Simulation summary

When a neutral Se antisite on the Sb site in tetragonal In₃SbSe₂ [I4/mmm, No. 139] (30-atom supercell, elemental reference states) is calculated with MS-PBEl (remark: doubtful: it includes the strain energy of another functional's geometry), the E_form is -0.56 eV.
When the (100) facet of tetragonal Ta₄Cr [I4/m, No. 87] (film 3.6 angstroms in thickness) is calculated with DFT-PBEsol, the electron work function is 4.04 eV.
When neutral interstitial He in TlSe-type InGaSe₂ [I4/mcm, No. 140] (32-atom supercell, elemental reference states) is calculated with PET-OMAD-S (machine-learned potential), the E_form is 0.81 eV.
We ran HISS on cubic HfU₃N₄ [Pm3̄m, No. 221] (remark: doubtful) and found that its excess enthalpy over a mechanical mixture of Fm3̄m UN and Fm3̄m HfN is -147.0 meV/atom.
When the (001) facet of orthorhombic HfTi₅In₆ [Immm, No. 71] (film 19.0 angstroms in thickness) is calculated with HSE12, the mean density of states in a window of roughly ±0.2 eV centred on EF is 0.565 states/eV per atom.
When rhombohedral ScV₃O₆ [R3, No. 146] is calculated with PBEsol+DMFT, the highest long-lived on-site d-electron moment in the paramagnetic (PM) phase is 1.919 μB and the largest instantaneous d-electron local moment is 2.144 μB.
We ran hybrid DFT (HSE06) on the (101̄0) facet of hexagonal Sc₂Co₃Ga [P6₃/mmc, No. 194] (film 12.9 angstroms in thickness) and found that its net spin moment is 0.65 μB/atom.
When hexagonal SrHf₃As₄ [P6₃/mmc, No. 194] is calculated with BEEF-vdW, the mean density of states in a window of roughly ±0.4 eV centred on EF is 0.362 states/eV per atom.
When a substitutional Cu impurity at the Ni site (5-fold site) in monoclinic HfTi₂Ni₂Si₃ [Pm, No. 6] (1 out of 8) is calculated with DFT-PBEsol, the mean density of states in a window of roughly ±0.4 eV centred on EF is 0.817 states/eV per atom.
When orthorhombic MgSc₃In [Cmcm, No. 63] is calculated with DFT-PBEsol, the average volume per atom is 22.3 Å³/atom.
We ran DFT (r2SCAN) on LiScSi₂O₆ clinopyroxene [C2/c, No. 15] and found that its formation energy from the elements is -3.18 eV/atom.
When a substitutional Nb impurity at the Hf site in orthorhombic ScHfZr₆ [Amm2, No. 38] (1 out of 4) is calculated with HISS, the mean density of states in a window of roughly ±0.4 eV centred on EF is 0.550 states/eV per atom.
We ran hybrid DFT (HSE06) on a neutral missing W atom (site 2 of 3) in monoclinic W₃Mo [C2/m, No. 12] (cell size N_atoms = 32) and found that its mean density of states in a window of roughly ±0.4 eV centred on EF is 0.388 states/eV per atom.
We ran DFT (r2SCAN) on the (112̄0) facet of rhombohedral CoPdNi₂ [R3m, No. 160] (film 5.1 angstroms in thickness) and found that its calculated energy band gap is 0.00 eV.
When V substituting for Co in B20 CoSi [P213] (1 in 16) is calculated with DFT-PBEsol (remark: doubtful), the energy of substitution is 1.66 eV.
We ran DFT (r2SCAN) on the (010) facet of orthorhombic Y₂ScAu [Imm2, No. 44] (film 7.6 angstroms in thickness) and found that its surface energy σ is 1.05 J/m^2.
We ran PBEsol+SOC on M-type gadolinium tantalate and found that its largest local magnetic moment (spin contribution) is 6.743 μB and its maximum absolute local orbital moment is 0.015 μB.
We ran GAM on the (001) surface of CaLaSi2 [Cmcm] (6.6 Å film) (remark: doubtful: it includes the strain energy of another functional's geometry) and found that its surface energy σ is 0.88 J/m^2.
We ran DFT-PBEsol on a substitutional As impurity at the Sb site in A15 V₃Sb (1 out of 8) and found that its mean density of states in a window of roughly ±0.4 eV centred on EF is 0.838 states/eV per atom.
When rhombohedral SrCa₂MgAu₄ [R3̄m, No. 166] is calculated with r2SCAN+SOC, the mean density of states in a window of roughly ±0.4 eV centred on EF is 0.465 states/eV per atom.
When a neutral O interstitial in GeO2 [Pna21] (24-atom cell, O-rich) is calculated with DFT-PBEsol, the E_form is 1.68 eV.
We ran DFT (r2SCAN) on a substitutional In impurity at the Si site (next to 9 Si, 4 Ti and 1 W) in orthorhombic Ti₃WSi₈ [C222, No. 21] (1 out of 16) and found that its cell parameter a is 8.269 Å, its lattice constant b is 8.592 Å, its unit-cell parameter c is 4.791 Å, its mean dopant-site bond length (CN = 14) is 2.873 Å and its per-atom volume change ΔV/V0 is 3.154 %.
When neutral interstitial H in orthorhombic SrPtO₃ [Cmcm, No. 63] (cell size N_atoms = 30) is calculated with B1WC, the calculated HOMO-LUMO gap is 1.031 eV, the net μ_spin per cell is 0.996 μB and the largest local magnetic moment (spin contribution) is 0.306 μB.
We ran DFT-PBEsol on monoclinic GdCuS₂ [P2₁/c, No. 14] and found that its cell parameter a is 6.294 Å, its lattice constant b is 6.972 Å, its unit-cell parameter c is 6.673 Å, its theoretical density is 6.516 g/cm^3, its mean distance to the closest neighbouring atom is 2.395 Å and its conventional unit cell angle β is 97.30 degrees. Experiment gives GdCuS2 (P21/c) a = 6.439, b = 7.04, c = 6.739 Å (X-ray diffraction, on the paper's own axes).
We ran optB88-vdW on monoclinic BiSbP₂Te₆ [Cm, No. 8] (remark: doubtful: it includes the strain energy of another functional's geometry) and found that its excess enthalpy over a mechanical mixture of C2/m SbPTe₃ and C2/m BiPTe₃ is 0.355 meV/atom.
When the (112̄0) facet of rhombohedral Rb₂K₂CdP₂ [R3̄m, No. 166] (film 14.5 angstroms in thickness) is calculated with DFT-PBEsol, the ionization potential (IP) is 2.74 eV.
We ran DFT (r2SCAN) on the (100) surface of Fe2CoPt [I-4m2] (5.4 Å film) and found that its mean density of states in a window of roughly ±0.2 eV centred on EF is 0.836 states/eV per atom, its electron spin polarization in an energy window around EF is -60.09 % and its largest local magnetic moment (spin contribution) is 3.289 μB.
We ran r2SCAN+D3(BJ) on a substitutional I impurity at the Se site (next to 3 Hf) in monoclinic Hf₃TiSe₆Te₂ [P2/m, No. 10] (1 out of 24) and found that its cell parameter a is 6.519 Å, its lattice constant b is 3.751 Å, its unit-cell parameter c is 12.72 Å, its mean dopant-site bond length (CN = 3) is 2.964 Å and its per-atom volume change ΔV/V0 is 0.494 %.
When a neutral Sc antisite on the Y site in tetragonal YScInAl [P4mm, No. 99] (32-atom supercell, elemental reference states) is calculated with hybrid DFT (HSE06) (remark: doubtful: it includes the strain energy of another functional's geometry), the E_form is 0.24 eV.
We ran r2SCAN+SOC on the (110) facet of tetragonal Pd₂InAl [P4/mmm, No. 123] (film 4.3 angstroms in thickness) (remark: doubtful: it includes the strain energy of another functional's geometry) and found that its surface energy σ is 1.17 J/m^2.
We ran vdW-DF-C09 on a neutral missing Pd atom (7-fold site) in trigonal Pd₂Te₃ [P3̄m1, No. 164] (30-atom supercell, Te-rich conditions) (remark: doubtful: it includes the strain energy of another functional's geometry) and found that its E_form is 0.38 eV.
We ran r2SCAN+SOC on the (010) facet of orthorhombic Cd₄HgS₄Se [Imm2, No. 44] (film 4.2 angstroms in thickness) (remark: doubtful: it includes the strain energy of another functional's geometry) and found that its surface energy σ is 0.33 J/m^2.